Formula; Symmetry; System; experiment; Functional; Result
HfTeO5; C2/c; -; -; DD-r2SCANH with spin-orbit coupling; calculated band gap 5.0 eV
Ca16NiSi7O32; Cm; -; -; r2SCAN; volume 14 Å³ per atom
Sc6OsO12; R-3; -; -; r2SCAN; net magnetic moment 0.0 μB per atom
germanium (Ge); -; -; -; HSE06 with spin-orbit coupling where it matters, at 300 K; density-of-states mass of the holes in HSE06 0.39 mₑ
Fe2Zn5; P4/mbm; -; -; r2SCAN; bulk modulus 104 GPa
Mg2AsN3; Cmc2_1; -; -; r2SCAN+rVV10; "shear modulus 77 GPa; Young's modulus 195 GPa"
MnRh3; Pm-3m; (110) surface; -; r2SCAN+rVV10; surface energy 2.7 J/m²
Sr2Hf3O8; C2/m; Ca in an interstitial position; -; r2SCAN, against HSE06's band edges; defect's deepest level, from the nearer band edge 0.89 eV
Li2Pd2H; P4/mmm; -; -; r2SCAN+rVV10; "elongation of the equilibrium shape 1; flatness of the equilibrium shape 1.07; mean surface energy of the equilibrium shape 1.12 J/m²; formation energy of a 5 nm particle -0.264 eV per atom; sphericity of the equilibrium shape 0.93; share of the equilibrium shape on {001} 9.2 %"
In5As3Se3; Cm; -; -; r2SCAN; "density 5.34 g/cm³; energy above competing phases 4 meV/atom; cohesive energy 3.09 eV/atom"
Mg3IrO6; R-3; -; -; r2SCAN; net magnetic moment 0.0 μB per atom
Bi8Se9; R-3m; -; formation enthalpy = -500 kJ/mol (powder, 298 K, EMF of concentration cells); r2SCAN+rVV10; formation energy -0.4 eV per atom
Ba11Sr4MgO16; I4/mmm; (100) surface; -; r2SCAN; surface energy 0.4 J/m²
ordered Cd0.25Zn0.75S; I-42m; -; -; r2SCAN+rVV10; formation energy -0.9 eV per atom
Nb3Si2; P4/mbm; -; -; r2SCAN; formation energy -0.7 eV per atom
SrMgGe; Pnma; -; -; r2SCAN; volume 26 Å³ per atom
(321)-oriented Zr5Hg3 surface; I4/mcm; -; -; r2SCAN; surface energy 1.6 J/m²
ordered Hg0.5Cd0.5Se; P-4m2; -; -; G0W0 from r2SCAN; calculated band gap by G0W0 0.57 eV
KGa3Ge; I4mm; (101) surface; -; r2SCAN+rVV10; surface energy 0.7 J/m²
YPS4; P-1; (001) surface; -; r2SCAN+rVV10; "semilocal electron affinity 4.43 eV; semilocal ionisation energy 6.70 eV"
FeB-type HfB; Pnma; -; -; LDA; bulk modulus 213 GPa
Na6O(SO4)2; Fm-3m; -; -; r2SCAN+rVV10; net magnetic moment 0.0 μB per atom
(100)-oriented Mn5Ga surface; C2/m; -; -; r2SCAN; surface energy 1.6 J/m²
YZrN2; R-3m; interstitial O; -; r2SCAN; "binding energy of one added O atom 1.76 eV; volume that one added O atom takes up 12.1 Å³; change of the cell's net moment with one O atom added 0.00 μB"